When unstrained SiO2 (β-cristobalite (high), Fd-3m) is measured, the density is 2.2 g/cm³ (high-temperature phase). With r²SCAN, we obtain for SiO$_{2}$ (space group Fd$\bar{3}$m) (uniaxially strained by +2.4% along [001]) a theoretical density of 1.959 g/cm^3, a mean nearest-neighbour distance of 1.605 Å, a minimum first-shell distance around Si of 1.605 Å, a longest Si–X distance (X = first-shell neighbor) of 1.605 Å and an average strain perpendicular to the loading direction of -0.970 %.

With GGA-PBE, we obtain for GaY$_{2}$BN$_{4}$ (space group Pm) (remark: doubtful) a hole eff. mass (directional harmonic avg.) of 0.692 mₑ.

Calculations on AgCuAl (space group I4mm) (pressurized to 16 GPa) with GGA-PBEsol yield a volume per atom of 13 A^3/atom.

Calculations on ordered AlAs$_{0.5}$Sb$_{0.5}$ (space group P3m1) with r²SCAN yield a hole eff. mass (directional harmonic avg.) of 0.262 mₑ.

Calculations on MnCu$_{2}$ (space group Pnma) with SevenNet-0 (machine-learned potential) (remark: doubtful: it relaxed to a cell whose proportions differ from the given one's by over 8%) yield an E$_{form}$ of 0.2 eV atom⁻¹.

Experimentally, CO2 (Pa-3) has a volume of 14.82 Å³/atom (150 K, diffraction). With GGA-PBE, we obtain for CO2 (space group C2221) a volume per atom of 8 A^3/atom.

With GGA-PBE, we obtain for FeCo$_{3}$ (space group Pmm2) a DOS near E$_{F}$ (about ±0.2 eV) of 1.123 states/eV per atom, an average Fermi velocity of 2.159 10⁵ m/s, a spin polarization near the Fermi level of -70.27 % and a largest on-site spin moment of 2.488 μB.

Measurements on Sn (Fd-3m) find a C11 of 69 GPa (semiconducting form), a C12 of 33 GPa (inelastic neutron scattering data) and a C44 of 36 GPa (gray tin (α), single crystal). Measurements on Sn (tetragonal, I41/amd) find a shear modulus of 18.4 GPa. Measurements on Sn (β, I41/amd) find a Young's modulus of 54 GPa. With DFT-LDA, we obtain for gray tin (Sn) a DOS near E$_{F}$ (about ±0.2 eV) of 0.029 states/eV per atom, a G$_{VRH}$ of 27.79 GPa, an E$_{VRH}$ of 69.32 GPa, a second-order elastic constant C$_{11}$ of 72.28 GPa, a second-order elastic constant C$_{12}$ of 32.37 GPa and a second-order elastic constant C$_{44}$ of 34.70 GPa.

Calculations on a 2D slab of PbCl$_{2}$ (using the PbBr$_{2}$ cell parameters) with GGA-PBE yield an ionization potential of 7.3 eV.

Calculations on HfTi3O8 (space group Cm) (+3.6% biaxial strain in the (001) plane) with GGA-PBEsol yield a hole eff. mass (directional harmonic avg.) of 1.410 mₑ and an average in-plane stress (σ$_{xx}$ + σ$_{yy}$)/2 (tensile > 0) of 8.764 GPa.

In the lab, MnCo2Ge (Fm-3m) shows a = 5.748 Å (300 K, synchrotron anomalous X-ray powder diffraction). Calculations on MnCo$_{2}$Ge (space group Fm$\bar{3}$m) with GGA-PBE yield a lattice constant a of 5.732 Å, a theoretical density of 8.658 g/cm^3 and a mean nearest-neighbour distance of 2.482 Å.

With GGA-PBEsol, we obtain for Ag$_{2}$Cu$_{3}$Se$_{4}$ (space group P$\bar{4}$3m) a lattice constant a of 5.741 Å, a theoretical density of 6.339 g/cm^3, a mean nearest-neighbour distance of 2.482 Å, a minimum first-shell distance around Se of 2.476 Å and a longest Se–X distance (X = first-shell neighbor) of 2.496 Å.